Relaxed structures from a DFT study of interstitial Mn in Ga2O3 (R-3c)

They can include metastable forms and reference structures, such as a clean host or a free molecule. Learned potentials proposed many of the starting structures, and made any amorphous part.

A periodic cell (Ga32MnO48, charge +6, net moment 1 μB), relaxed in DD-RSH-CAM with forces of up to 0.18 eV/Å left:
81
Lattice="-4.9855 -8.6352 0 -9.971 0 0 -4.9855 -2.8784 -8.9624" pbc="T T T"
Ga -14.936 -8.694 -8.599
Ga -9.919 -8.608 -8.594
Ga -12.503 -4.302 -8.636
O -11.735 -8.677 -7.905
O -14.102 -7.092 -7.901
O -11.547 -5.84 -7.912
O -13.903 -10.134 -7.765
O -8.952 -10.031 -7.838
O -16.645 -8.818 -7.831
O -9.19 -6.987 -7.753
O -6.628 -5.686 -7.773
O -14.27 -4.476 -7.761
O -9.071 -4.368 -7.772
O -6.716 -2.92 -7.77
O -11.77 -2.759 -7.832
Ga -7.435 -7.312 -7.094
Ga -10.081 -2.858 -7.104
Ga -4.905 -2.794 -7.068
Ga -12.458 -7.196 -6.785
Ga -7.484 -4.337 -6.672
Ga -17.454 -10.084 -6.415
Ga -12.467 -10.018 -6.365
Ga -14.887 -5.773 -6.375
Ga -9.998 -5.8 -6.351
O -10.718 -10.216 -5.665
O -15.668 -10.202 -5.643
O -8.248 -8.469 -5.633
O -15.954 -7.166 -5.631
O -10.7 -4.172 -5.634
O -13.487 -2.905 -5.606
O -13.212 -8.503 -5.545
O -10.954 -7.192 -5.541
O -13.214 -5.894 -5.541
O -8.241 -5.633 -5.428
O -5.954 -4.312 -5.441
O -8.235 -2.995 -5.444
Ga -10.006 -8.654 -4.764
Ga -14.941 -8.592 -4.757
Ga -12.455 -4.331 -4.757
Ga -7.533 -7.311 -4.256
Ga -10.064 -2.754 -4.26
Mn -7.427 -4.222 -4.25
Ga -4.908 -2.852 -4.177
Ga -12.446 -7.201 -4.029
O -6.466 -8.634 -3.426
O -9.194 -7.286 -3.363
O -6.653 -5.695 -3.375
O -9.058 -4.287 -3.363
O -4.008 -4.332 -3.358
O -11.718 -3.017 -3.418
O -9.188 -1.334 -3.37
O -4.223 -1.272 -3.409
O -11.464 -8.664 -3.321
O -14.203 -7.314 -3.314
O -11.666 -5.617 -3.314
O -6.621 -2.971 -3.318
Ga -2.48 -1.429 -2.741
Ga -7.482 -1.459 -2.474
Ga -9.997 -5.857 -2.396
Ga -4.861 -5.747 -2.393
Ga -9.986 -8.679 -1.951
Ga -14.929 -8.621 -1.952
Ga -12.412 -4.326 -1.955
O -8.208 -8.74 -1.208
O -3.266 -2.761 -1.202
O -10.917 -1.473 -1.21
O -13.218 -8.799 -1.094
O -10.687 -7.108 -1.065
O -5.739 -7.091 -1.081
O -8.439 -5.785 -1.067
O -13.402 -5.734 -1.067
O -10.703 -4.439 -1.084
O -8.252 -2.751 -1.062
O -5.932 -1.461 -1.063
O -5.68 -4.476 -1.024
Ga -7.45 -4.32 -0.535
Ga -12.454 -7.218 -0.309
Ga -7.469 -7.243 -0.306
Ga -9.988 -2.856 -0.301
Ga -4.933 -2.88 -0.305
Ga -2.478 -1.441 -0.126

A periodic cell (Ga32MnO48, charge +5, net moment 2 μB), relaxed in DD-RSH-CAM with forces of up to 0.17 eV/Å left:
81
Lattice="-4.9855 -8.6352 0 -9.971 0 0 -4.9855 -2.8784 -8.9624" pbc="T T T"
Ga -14.943 -8.691 -8.596
Ga -9.917 -8.613 -8.625
Ga -12.497 -4.295 -8.635
O -11.736 -8.677 -7.909
O -14.109 -7.081 -7.899
O -11.538 -5.823 -7.905
O -13.907 -10.129 -7.766
O -8.954 -10.032 -7.834
O -16.659 -8.808 -7.838
O -9.183 -6.995 -7.752
O -6.633 -5.674 -7.774
O -14.262 -4.469 -7.769
O -9.069 -4.372 -7.785
O -6.72 -2.915 -7.774
O -11.758 -2.754 -7.828
Ga -7.432 -7.302 -7.053
Ga -10.066 -2.855 -7.084
Ga -4.91 -2.799 -7.057
Ga -12.452 -7.194 -6.804
Ga -7.491 -4.314 -6.646
Ga -17.451 -10.068 -6.411
Ga -14.888 -5.765 -6.364
Ga -9.997 -5.804 -6.356
Ga -12.472 -10.026 -6.35
O -10.71 -10.206 -5.66
O -15.931 -7.179 -5.66
O -15.669 -10.199 -5.635
O -13.21 -8.496 -5.551
O -8.22 -8.455 -5.6
O -10.699 -4.178 -5.638
O -13.475 -2.897 -5.607
O -10.95 -7.197 -5.544
O -13.204 -5.891 -5.547
O -8.232 -5.649 -5.452
O -5.928 -4.3 -5.467
O -8.268 -2.976 -5.481
Ga -14.944 -8.588 -4.76
Ga -9.971 -8.636 -4.758
Ga -12.445 -4.328 -4.756
Ga -10.026 -2.77 -4.27
Ga -7.476 -7.224 -4.184
Mn -7.369 -4.311 -4.212
Ga -4.908 -2.847 -4.184
Ga -12.453 -7.203 -4.034
O -6.456 -8.634 -3.414
O -9.201 -7.295 -3.354
O -9.044 -4.308 -3.362
O -4.005 -4.326 -3.366
O -11.699 -3.018 -3.425
O -9.179 -1.339 -3.374
O -4.213 -1.275 -3.407
O -11.468 -8.669 -3.322
O -14.207 -7.319 -3.322
O -6.706 -5.691 -3.325
O -11.67 -5.624 -3.315
O -6.606 -2.992 -3.32
Ga -2.468 -1.436 -2.743
Ga -4.982 -5.736 -2.475
Ga -7.475 -1.476 -2.483
Ga -9.997 -5.855 -2.401
Ga -9.989 -8.674 -1.954
Ga -14.928 -8.614 -1.956
Ga -12.443 -4.348 -1.957
O -8.214 -8.745 -1.202
O -3.271 -2.764 -1.205
O -10.913 -1.472 -1.206
O -13.217 -8.802 -1.096
O -10.704 -7.108 -1.07
O -5.745 -7.1 -1.064
O -13.439 -5.75 -1.093
O -10.723 -4.442 -1.084
O -8.254 -2.758 -1.065
O -5.934 -1.462 -1.066
O -8.484 -5.796 -1.028
O -5.679 -4.465 -1.023
Ga -7.454 -4.338 -0.593
Ga -12.467 -7.209 -0.315
Ga -7.474 -7.245 -0.297
Ga -9.994 -2.863 -0.292
Ga -4.934 -2.878 -0.293
Ga -2.475 -1.448 -0.121

A periodic cell (Ga32MnO48, charge +4, net moment 3 μB), relaxed in DD-RSH-CAM:
81
Lattice="-4.9855 -8.6352 0 -9.971 0 0 -4.9855 -2.8784 -8.9624" pbc="T T T"
Ga -9.969 -8.66 -8.687
Ga -12.485 -4.308 -8.687
Ga -7.458 -4.304 -8.687
Ga -14.955 -8.634 -8.424
O -9.144 -7.075 -7.951
O -11.526 -5.813 -7.951
O -9.241 -4.38 -7.949
O -13.932 -10.052 -7.79
O -8.975 -10.073 -7.845
O -16.694 -8.813 -7.789
O -11.669 -8.724 -7.79
O -14.24 -7.039 -7.789
O -6.548 -5.745 -7.792
O -14.204 -4.46 -7.844
O -11.692 -2.799 -7.792
O -6.731 -2.737 -7.844
Ga -12.514 -7.189 -7.047
Ga -7.458 -7.245 -7.048
Ga -4.984 -2.879 -7.047
Ga -9.938 -2.836 -7.048
Ga -9.97 -5.757 -6.906
Ga -17.455 -10.088 -6.416
Ga -12.449 -10.076 -6.416
Ga -14.963 -5.747 -6.416
O -15.705 -10.247 -5.594
O -10.733 -10.231 -5.602
O -13.189 -8.484 -5.594
O -8.226 -8.47 -5.578
O -15.976 -7.183 -5.593
O -13.189 -5.916 -5.578
O -5.716 -4.186 -5.601
O -13.461 -2.862 -5.6
O -8.496 -2.892 -5.577
O -10.738 -7.08 -5.548
O -8.441 -5.763 -5.548
O -10.732 -4.435 -5.549
Ga -9.952 -8.729 -4.8
Ga -14.956 -8.637 -4.769
Ga -12.551 -4.29 -4.798
Ga -7.407 -4.256 -4.798
Mn -9.97 -5.758 -4.481
Ga -12.533 -7.26 -4.163
Ga -7.389 -7.226 -4.163
Ga -4.985 -2.879 -4.193
Ga -9.988 -2.787 -4.162
O -6.479 -8.654 -3.361
O -11.444 -8.625 -3.384
O -14.224 -7.331 -3.361
O -9.209 -7.081 -3.413
O -11.499 -5.754 -3.413
O -6.751 -5.601 -3.383
O -9.203 -4.436 -3.413
O -3.965 -4.333 -3.368
O -11.715 -3.047 -3.383
O -6.751 -3.032 -3.367
O -9.208 -1.285 -3.36
O -4.236 -1.269 -3.367
Ga -4.977 -5.769 -2.545
Ga -7.491 -1.441 -2.546
Ga -2.486 -1.428 -2.546
Ga -9.971 -5.76 -2.055
Ga -10.002 -8.681 -1.914
Ga -14.956 -8.638 -1.914
Ga -12.483 -4.272 -1.914
Ga -7.427 -4.327 -1.915
O -8.248 -8.717 -1.169
O -13.393 -5.772 -1.169
O -5.701 -4.477 -1.172
O -8.272 -2.792 -1.171
O -3.247 -2.704 -1.173
O -6.009 -1.464 -1.171
O -13.209 -8.78 -1.118
O -5.737 -7.057 -1.117
O -10.966 -1.444 -1.116
O -10.7 -7.137 -1.013
O -8.415 -5.703 -1.01
O -10.796 -4.441 -1.011
Ga -4.985 -2.882 -0.538
Ga -12.483 -7.212 -0.275
Ga -7.455 -7.209 -0.275
Ga -9.972 -2.856 -0.275

A periodic cell (Ga32MnO48, charge +3, net moment 2 μB), relaxed in DD-RSH-CAM:
81
Lattice="-4.9855 -8.6352 0 -9.971 0 0 -4.9855 -2.8784 -8.9624" pbc="T T T"
Ga -9.972 -8.655 -8.686
Ga -12.479 -4.307 -8.686
Ga -7.461 -4.31 -8.686
Ga -14.956 -8.636 -8.459
O -9.16 -7.071 -7.931
O -11.515 -5.803 -7.932
O -9.237 -4.397 -7.93
O -13.944 -10.062 -7.8
O -8.98 -10.072 -7.847
O -16.696 -8.798 -7.799
O -11.68 -8.734 -7.803
O -14.228 -7.046 -7.799
O -6.534 -5.75 -7.804
O -14.201 -4.456 -7.845
O -11.695 -2.785 -7.803
O -6.729 -2.741 -7.845
Ga -12.5 -7.191 -7.029
Ga -7.465 -7.23 -7.028
Ga -9.947 -2.851 -7.027
Ga -4.984 -2.879 -7.04
Ga -9.971 -5.759 -6.842
Ga -17.454 -10.086 -6.418
Ga -12.452 -10.077 -6.418
Ga -14.962 -5.748 -6.418
O -15.706 -10.237 -5.593
O -10.73 -10.226 -5.603
O -13.197 -8.491 -5.594
O -8.227 -8.485 -5.591
O -15.965 -7.187 -5.592
O -10.803 -7.117 -5.555
O -13.201 -5.908 -5.592
O -8.375 -5.803 -5.555
O -10.731 -4.359 -5.557
O -5.723 -4.186 -5.602
O -13.458 -2.867 -5.602
O -8.483 -2.886 -5.589
Ga -9.954 -8.71 -4.794
Ga -14.955 -8.637 -4.767
Ga -12.534 -4.298 -4.794
Ga -7.423 -4.268 -4.793
Mn -9.97 -5.758 -4.481
Ga -12.518 -7.248 -4.168
Ga -7.406 -7.218 -4.168
Ga -4.985 -2.879 -4.194
Ga -9.986 -2.806 -4.167
O -11.457 -8.63 -3.372
O -6.483 -8.649 -3.359
O -14.218 -7.33 -3.359
O -9.21 -7.157 -3.405
O -11.564 -5.714 -3.406
O -6.739 -5.608 -3.37
O -9.136 -4.399 -3.406
O -3.975 -4.329 -3.369
O -11.713 -3.032 -3.371
O -6.743 -3.025 -3.368
O -9.21 -1.29 -3.358
O -4.234 -1.279 -3.368
Ga -4.979 -5.768 -2.543
Ga -7.489 -1.439 -2.543
Ga -2.486 -1.43 -2.543
Ga -9.97 -5.759 -2.119
Ga -9.994 -8.666 -1.933
Ga -14.956 -8.637 -1.921
Ga -12.476 -4.286 -1.934
Ga -7.442 -4.326 -1.933
O -8.246 -8.732 -1.157
O -13.406 -5.767 -1.158
O -5.713 -4.47 -1.162
O -8.261 -2.782 -1.159
O -3.245 -2.719 -1.163
O -5.997 -1.455 -1.161
O -13.211 -8.775 -1.116
O -5.74 -7.06 -1.116
O -10.961 -1.444 -1.115
O -10.704 -7.12 -1.031
O -8.427 -5.714 -1.029
O -10.781 -4.446 -1.031
Ga -4.985 -2.881 -0.502
Ga -12.481 -7.206 -0.275
Ga -7.462 -7.209 -0.275
Ga -9.969 -2.861 -0.275

A periodic cell (Ga32MnO48, charge +3, net moment 4 μB), relaxed in DD-RSH-CAM with forces of up to 0.12 eV/Å left:
81
Lattice="-4.9855 -8.6352 0 -9.971 0 0 -4.9855 -2.8784 -8.9624" pbc="T T T"
Ga -9.975 -8.663 -8.693
Ga -12.474 -4.309 -8.685
Ga -7.453 -4.315 -8.694
Ga -14.948 -8.628 -8.425
O -9.145 -7.083 -7.963
O -11.508 -5.803 -7.942
O -9.232 -4.386 -7.95
O -13.941 -10.061 -7.789
O -8.979 -10.076 -7.838
O -16.693 -8.793 -7.783
O -11.678 -8.743 -7.805
O -14.201 -7.045 -7.784
O -6.507 -5.744 -7.82
O -14.191 -4.454 -7.844
O -11.691 -2.792 -7.79
O -6.732 -2.746 -7.848
Ga -12.47 -7.192 -7.008
Ga -7.457 -7.205 -7.025
Ga -9.94 -2.852 -7.033
Ga -4.983 -2.884 -7.046
Ga -9.94 -5.775 -6.893
Ga -17.45 -10.085 -6.411
Ga -12.455 -10.077 -6.419
Ga -14.945 -5.753 -6.419
O -8.289 -5.817 -5.659
O -15.701 -10.252 -5.586
O -10.735 -10.236 -5.61
O -13.19 -8.496 -5.575
O -8.232 -8.482 -5.583
O -15.941 -7.198 -5.595
O -10.812 -7.137 -5.6
O -13.191 -5.908 -5.568
O -5.702 -4.187 -5.612
O -13.453 -2.863 -5.593
O -8.49 -2.897 -5.587
O -10.719 -4.414 -5.544
Ga -9.967 -8.718 -4.819
Ga -14.95 -8.642 -4.763
Ga -12.546 -4.296 -4.772
Ga -7.406 -4.281 -4.829
Mn -9.97 -5.758 -4.481
Ga -7.395 -7.22 -4.19
Ga -4.99 -2.875 -4.198
Ga -12.535 -7.235 -4.132
Ga -9.973 -2.798 -4.142
O -6.488 -8.654 -3.368
O -11.45 -8.619 -3.375
O -9.222 -7.102 -3.417
O -6.75 -5.608 -3.393
O -9.128 -4.379 -3.361
O -3.999 -4.319 -3.366
O -11.709 -3.034 -3.379
O -6.75 -3.02 -3.386
O -9.205 -1.28 -3.352
O -4.24 -1.264 -3.375
O -14.238 -7.329 -3.349
O -11.651 -5.699 -3.303
Ga -2.49 -1.432 -2.55
Ga -4.996 -5.763 -2.543
Ga -7.486 -1.44 -2.542
Ga -10.001 -5.742 -2.068
Ga -7.471 -4.324 -1.953
Ga -10.001 -8.665 -1.928
Ga -14.958 -8.632 -1.915
Ga -12.483 -4.311 -1.936
O -8.249 -8.724 -1.171
O -5.74 -4.471 -1.178
O -8.263 -2.774 -1.156
O -3.248 -2.723 -1.179
O -5.999 -1.456 -1.172
O -13.209 -8.77 -1.114
O -5.75 -7.062 -1.117
O -13.433 -5.772 -1.142
O -10.961 -1.44 -1.123
O -10.709 -7.131 -1.011
O -8.433 -5.713 -1.02
O -10.795 -4.433 -0.999
Ga -4.992 -2.889 -0.537
Ga -12.488 -7.202 -0.267
Ga -7.467 -7.208 -0.276
Ga -9.966 -2.854 -0.269

A periodic cell (Ga32MnO48, charge +7), relaxed in DD-RSH-CAM with forces of up to 0.18 eV/Å left:
81
Lattice="-4.9855 -8.6352 0 -9.971 0 0 -4.9855 -2.8784 -8.9624" pbc="T T T"
Ga -12.534 -4.467 -8.797
Ga -7.557 -4.195 -8.797
Ga -10.103 -8.701 -8.603
Ga -14.979 -8.665 -8.344
O -9.16 -7.157 -7.982
O -11.544 -5.879 -7.977
O -8.967 -10.08 -7.857
O -14.235 -4.522 -7.883
O -9.263 -4.393 -7.944
O -6.751 -2.738 -7.86
O -13.955 -10.085 -7.757
O -14.301 -7.032 -7.77
O -6.759 -5.753 -7.809
O -11.619 -2.977 -7.838
O -16.736 -8.86 -7.734
O -11.741 -8.745 -7.741
Ga -4.998 -2.921 -7.098
Ga -12.551 -7.196 -7.029
Ga -7.562 -7.319 -6.94
Ga -9.995 -5.794 -6.931
Ga -9.826 -2.897 -6.909
Ga -12.442 -10.064 -6.394
Ga -17.485 -9.994 -6.264
Ga -14.87 -5.797 -6.341
O -5.727 -4.239 -5.683
O -13.414 -2.887 -5.715
O -15.717 -10.268 -5.592
O -10.714 -10.256 -5.608
O -13.209 -8.472 -5.556
O -15.999 -7.174 -5.592
O -13.151 -5.923 -5.565
O -8.443 -5.777 -5.56
O -10.719 -4.427 -5.573
O -8.267 -8.448 -5.517
O -10.743 -7.077 -5.535
O -8.472 -2.878 -5.529
Ga -12.526 -4.28 -4.851
Ga -10.017 -8.721 -4.774
Ga -14.964 -8.639 -4.755
Ga -7.394 -4.263 -4.821
Mn -9.968 -5.744 -4.471
Ga -4.991 -2.861 -4.207
Ga -12.539 -7.235 -4.136
Ga -7.426 -7.21 -4.112
Ga -9.962 -2.768 -4.104
O -11.447 -8.603 -3.37
O -6.461 -8.615 -3.36
O -9.234 -7.057 -3.371
O -11.506 -5.711 -3.386
O -6.798 -5.578 -3.399
O -9.217 -4.418 -3.388
O -3.961 -4.313 -3.403
O -11.722 -2.987 -3.425
O -6.738 -3.038 -3.391
O -4.24 -1.261 -3.389
O -14.196 -7.248 -3.263
O -9.208 -1.241 -3.345
Ga -5.076 -5.706 -2.62
Ga -7.472 -1.435 -2.607
Ga -2.502 -1.37 -2.587
Ga -10.017 -5.758 -2.004
Ga -12.406 -4.138 -2.043
Ga -10.034 -8.666 -1.908
Ga -14.953 -8.603 -1.881
Ga -7.455 -4.35 -1.934
O -8.266 -8.686 -1.197
O -13.237 -5.738 -1.213
O -5.698 -4.511 -1.193
O -8.27 -2.798 -1.225
O -3.259 -2.687 -1.192
O -6.02 -1.474 -1.177
O -13.21 -8.784 -1.084
O -5.74 -7.017 -1.088
O -10.987 -1.432 -1.116
O -8.451 -5.686 -0.981
O -10.841 -4.383 -0.976
O -10.739 -7.155 -0.939
Ga -4.993 -2.908 -0.586
Ga -9.935 -2.836 -0.359
Ga -7.498 -7.184 -0.267
Ga -12.508 -7.259 -0.214

A periodic cell (Ga32MnO48, charge +3, net moment 4 μB), relaxed in DD-RSH-CAM:
81
Lattice="-4.9855 -8.6352 0 -9.971 0 0 -4.9855 -2.8784 -8.9624" pbc="T T T"
Ga -9.982 -8.663 -8.688
Ga -12.485 -4.311 -8.686
Ga -7.466 -4.306 -8.697
Ga -14.965 -8.618 -8.427
O -9.162 -7.072 -7.963
O -9.244 -4.373 -7.954
O -11.516 -5.803 -7.939
O -13.951 -10.051 -7.787
O -8.992 -10.076 -7.832
O -16.71 -8.787 -7.778
O -11.683 -8.734 -7.794
O -14.215 -7.04 -7.778
O -6.514 -5.738 -7.83
O -14.198 -4.453 -7.842
O -11.707 -2.788 -7.796
O -6.74 -2.741 -7.841
Ga -12.484 -7.188 -7.008
Ga -7.468 -7.193 -7.025
Ga -4.992 -2.883 -7.04
Ga -9.958 -2.842 -7.036
Ga -9.944 -5.75 -6.89
Ga -17.466 -10.074 -6.407
Ga -12.465 -10.075 -6.414
Ga -14.948 -5.755 -6.417
O -8.29 -5.814 -5.681
O -15.712 -10.246 -5.593
O -10.748 -10.23 -5.598
O -13.195 -8.487 -5.574
O -8.246 -8.48 -5.57
O -15.951 -7.196 -5.593
O -10.797 -7.101 -5.573
O -13.195 -5.907 -5.561
O -10.735 -4.394 -5.56
O -5.709 -4.186 -5.614
O -13.465 -2.858 -5.592
O -8.499 -2.899 -5.582
Ga -9.979 -8.713 -4.797
Ga -14.961 -8.641 -4.767
Ga -12.552 -4.286 -4.772
Ga -7.41 -4.289 -4.839
Mn -9.983 -5.758 -4.478
Ga -7.413 -7.23 -4.184
Ga -5.004 -2.875 -4.19
Ga -9.986 -2.803 -4.16
Ga -12.556 -7.228 -4.117
O -6.501 -8.658 -3.365
O -11.466 -8.617 -3.374
O -9.23 -7.122 -3.396
O -6.77 -5.609 -3.395
O -9.168 -4.415 -3.384
O -4.014 -4.321 -3.364
O -11.719 -3.037 -3.386
O -6.77 -3.03 -3.383
O -9.218 -1.287 -3.359
O -4.254 -1.271 -3.364
O -14.257 -7.33 -3.342
O -11.676 -5.702 -3.276
Ga -5.017 -5.761 -2.539
Ga -7.5 -1.442 -2.543
Ga -2.499 -1.442 -2.549
Ga -10.021 -5.766 -2.067
Ga -10.007 -8.674 -1.92
Ga -14.973 -8.633 -1.916
Ga -12.497 -4.323 -1.931
Ga -7.482 -4.329 -1.949
O -8.258 -8.728 -1.161
O -5.75 -4.476 -1.179
O -8.282 -2.783 -1.163
O -3.256 -2.729 -1.179
O -6.014 -1.466 -1.17
O -13.225 -8.775 -1.115
O -5.768 -7.063 -1.115
O -13.45 -5.777 -1.126
O -10.974 -1.441 -1.124
O -10.722 -7.143 -1.003
O -8.45 -5.713 -1.017
O -10.803 -4.444 -0.993
Ga -5 -2.899 -0.529
Ga -12.499 -7.21 -0.259
Ga -7.481 -7.205 -0.271
Ga -9.983 -2.854 -0.268

A periodic cell (Ga32MnO48, charge +2, net moment 1 μB), relaxed in DD-RSH-CAM:
81
Lattice="-4.9855 -8.6352 0 -9.971 0 0 -4.9855 -2.8784 -8.9624" pbc="T T T"
Ga -9.978 -8.652 -8.685
Ga -12.472 -4.304 -8.685
Ga -7.46 -4.318 -8.685
Ga -14.954 -8.635 -8.489
O -9.173 -7.07 -7.915
O -11.504 -5.791 -7.915
O -9.23 -4.409 -7.913
O -13.956 -10.071 -7.808
O -8.986 -10.072 -7.846
O -16.696 -8.783 -7.807
O -11.693 -8.748 -7.817
O -14.211 -7.052 -7.807
O -6.514 -5.754 -7.822
O -14.196 -4.451 -7.846
O -11.699 -2.768 -7.816
O -6.727 -2.747 -7.846
Ga -12.481 -7.197 -7.01
Ga -7.465 -7.213 -7.013
Ga -9.959 -2.862 -7.009
Ga -4.984 -2.88 -7.035
Ga -9.968 -5.759 -6.796
Ga -17.453 -10.082 -6.42
Ga -12.456 -10.078 -6.42
Ga -14.957 -5.752 -6.421
O -15.708 -10.224 -5.592
O -10.73 -10.225 -5.606
O -13.209 -8.502 -5.592
O -8.23 -8.496 -5.601
O -15.947 -7.195 -5.594
O -10.878 -7.17 -5.583
O -13.209 -5.902 -5.598
O -8.279 -5.841 -5.593
O -10.737 -4.278 -5.575
O -5.723 -4.187 -5.605
O -13.454 -2.869 -5.603
O -8.472 -2.883 -5.598
Ga -9.958 -8.694 -4.792
Ga -14.956 -8.638 -4.765
Ga -12.52 -4.306 -4.787
Ga -7.432 -4.28 -4.792
Mn -9.97 -5.758 -4.481
Ga -12.508 -7.237 -4.17
Ga -7.42 -7.21 -4.175
Ga -4.984 -2.879 -4.196
Ga -9.983 -2.822 -4.169
O -11.468 -8.633 -3.364
O -6.486 -8.647 -3.358
O -14.218 -7.329 -3.356
O -9.203 -7.239 -3.387
O -11.661 -5.675 -3.369
O -6.731 -5.614 -3.363
O -9.063 -4.346 -3.379
O -3.994 -4.322 -3.367
O -11.711 -3.021 -3.361
O -6.731 -3.015 -3.369
O -9.211 -1.292 -3.355
O -4.232 -1.292 -3.369
Ga -4.984 -5.765 -2.54
Ga -7.485 -1.438 -2.541
Ga -2.487 -1.434 -2.542
Ga -9.973 -5.758 -2.165
Ga -9.982 -8.654 -1.952
Ga -7.46 -4.319 -1.952
Ga -14.957 -8.636 -1.927
Ga -12.475 -4.303 -1.948
O -5.73 -4.464 -1.154
O -3.245 -2.733 -1.154
O -5.984 -1.445 -1.154
O -13.213 -8.769 -1.115
O -8.241 -8.748 -1.145
O -5.745 -7.065 -1.115
O -13.427 -5.762 -1.139
O -8.248 -2.768 -1.144
O -10.955 -1.445 -1.115
O -10.71 -7.108 -1.048
O -8.436 -5.726 -1.047
O -10.768 -4.447 -1.046
Ga -4.986 -2.881 -0.472
Ga -12.481 -7.199 -0.276
Ga -7.469 -7.212 -0.277
Ga -9.962 -2.864 -0.277

A periodic cell (Ga32MnO48, charge +2, net moment 5 μB), relaxed in DD-RSH-CAM with forces of up to 0.15 eV/Å left:
81
Lattice="-4.9855 -8.6352 0 -9.971 0 0 -4.9855 -2.8784 -8.9624" pbc="T T T"
Ga -9.98 -8.656 -8.694
Ga -12.474 -4.3 -8.694
Ga -7.456 -4.317 -8.694
Ga -14.955 -8.634 -8.434
O -9.166 -7.072 -7.951
O -11.513 -5.797 -7.952
O -9.231 -4.399 -7.948
O -13.965 -10.083 -7.784
O -8.991 -10.067 -7.84
O -16.704 -8.769 -7.783
O -11.693 -8.765 -7.825
O -14.198 -7.052 -7.782
O -6.502 -5.747 -7.826
O -14.19 -4.449 -7.839
O -11.714 -2.758 -7.825
O -6.729 -2.754 -7.839
Ga -12.456 -7.206 -7.004
Ga -7.474 -7.187 -7.004
Ga -9.981 -2.879 -7.004
Ga -4.985 -2.88 -7.039
Ga -9.971 -5.755 -6.868
Ga -17.455 -10.07 -6.416
Ga -12.465 -10.085 -6.416
Ga -14.947 -5.756 -6.416
O -10.885 -7.195 -5.656
O -8.269 -5.835 -5.656
O -10.759 -4.25 -5.659
O -15.711 -10.217 -5.583
O -10.742 -10.236 -5.606
O -13.212 -8.505 -5.583
O -8.241 -8.484 -5.578
O -15.945 -7.193 -5.582
O -13.194 -5.897 -5.578
O -5.709 -4.191 -5.606
O -13.46 -2.853 -5.605
O -8.477 -2.898 -5.576
Ga -9.976 -8.708 -4.806
Ga -14.957 -8.637 -4.763
Ga -12.522 -4.28 -4.804
Ga -7.413 -4.288 -4.804
Mn -9.97 -5.758 -4.481
Ga -12.528 -7.229 -4.157
Ga -7.419 -7.236 -4.157
Ga -4.984 -2.879 -4.199
Ga -9.964 -2.808 -4.156
O -6.48 -8.664 -3.356
O -11.464 -8.618 -3.385
O -14.232 -7.325 -3.355
O -6.746 -5.619 -3.383
O -3.995 -4.324 -3.379
O -11.7 -3.032 -3.384
O -6.728 -3.012 -3.378
O -9.198 -1.28 -3.355
O -4.229 -1.299 -3.378
O -9.182 -7.266 -3.303
O -11.672 -5.682 -3.306
O -9.055 -4.322 -3.305
Ga -4.994 -5.76 -2.546
Ga -7.475 -1.431 -2.546
Ga -2.485 -1.447 -2.546
Ga -9.969 -5.761 -2.093
Ga -9.959 -8.637 -1.958
Ga -12.467 -4.33 -1.957
Ga -7.485 -4.31 -1.957
Ga -14.956 -8.637 -1.923
O -5.743 -4.465 -1.179
O -3.236 -2.747 -1.179
O -5.976 -1.433 -1.178
O -13.212 -8.763 -1.123
O -8.226 -8.758 -1.136
O -5.751 -7.067 -1.122
O -13.438 -5.77 -1.135
O -8.248 -2.752 -1.137
O -10.95 -1.449 -1.122
O -10.709 -7.118 -1.013
O -8.427 -5.719 -1.01
O -10.775 -4.444 -1.011
Ga -4.985 -2.882 -0.527
Ga -12.484 -7.199 -0.267
Ga -7.466 -7.216 -0.267
Ga -9.961 -2.861 -0.267

A periodic cell (Ga32MnO48, charge +7), relaxed in HSE06:
81
Lattice="-4.9855 -8.6352 0 -9.971 0 0 -4.9855 -2.8784 -8.9624" pbc="T T T"
Ga -9.933 -8.695 -8.736
Ga -7.492 -4.314 -8.687
Ga -12.478 -4.272 -8.61
Ga -14.932 -8.644 -8.376
O -9.134 -7.104 -8.028
O -11.59 -5.835 -7.994
O -9.268 -4.386 -7.982
O -8.965 -10.069 -7.874
O -6.758 -2.714 -7.865
O -13.901 -10.063 -7.774
O -16.69 -8.817 -7.787
O -14.246 -7.031 -7.774
O -6.574 -5.728 -7.758
O -14.214 -4.465 -7.838
O -11.617 -8.602 -7.742
O -11.689 -2.8 -7.734
Ga -7.476 -7.248 -7.054
Ga -5.003 -2.855 -7.084
Ga -9.985 -5.783 -6.953
Ga -9.934 -2.865 -7.029
Ga -12.57 -7.073 -6.922
Ga -17.447 -10.061 -6.354
Ga -15.004 -5.717 -6.37
Ga -12.548 -10.12 -6.345
O -10.782 -10.147 -5.705
O -15.689 -10.227 -5.574
O -13.199 -8.469 -5.555
O -8.239 -8.448 -5.593
O -15.97 -7.17 -5.573
O -10.775 -7.06 -5.578
O -8.455 -5.766 -5.592
O -10.749 -4.416 -5.578
O -5.73 -4.134 -5.596
O -8.532 -2.914 -5.558
O -13.499 -2.827 -5.611
O -13.23 -5.886 -5.533
Ga -12.55 -4.245 -4.858
Ga -9.969 -8.704 -4.826
Ga -14.97 -8.624 -4.762
Ga -7.43 -4.27 -4.846
Mn -9.973 -5.735 -4.489
Ga -7.417 -7.267 -4.18
Ga -4.981 -2.878 -4.192
Ga -12.522 -7.217 -4.112
Ga -9.97 -2.771 -4.135
O -11.412 -8.579 -3.396
O -6.44 -8.642 -3.353
O -9.206 -7.082 -3.418
O -11.503 -5.722 -3.381
O -6.788 -5.612 -3.441
O -9.177 -4.425 -3.392
O -3.954 -4.346 -3.364
O -11.709 -3.017 -3.427
O -6.764 -3.029 -3.362
O -4.248 -1.27 -3.401
O -9.164 -1.313 -3.269
O -14.171 -7.294 -3.241
Ga -5.068 -5.739 -2.685
Ga -7.397 -1.371 -2.619
Ga -2.48 -1.412 -2.573
Ga -9.948 -5.791 -2.033
Ga -7.417 -4.421 -2.006
Ga -12.382 -4.21 -2.035
Ga -14.927 -8.655 -1.855
Ga -10 -8.702 -1.924
O -8.251 -8.768 -1.218
O -5.685 -4.525 -1.213
O -3.222 -2.727 -1.2
O -6.034 -1.496 -1.186
O -13.169 -8.826 -1.086
O -5.725 -7.044 -1.104
O -13.221 -5.793 -1.13
O -8.358 -2.939 -1.136
O -10.966 -1.45 -1.101
O -10.65 -7.179 -0.982
O -8.35 -5.728 -0.964
O -10.797 -4.459 -1.004
Ga -4.965 -2.906 -0.614
Ga -7.477 -7.317 -0.347
Ga -12.375 -7.319 -0.179
Ga -10.104 -2.872 -0.176
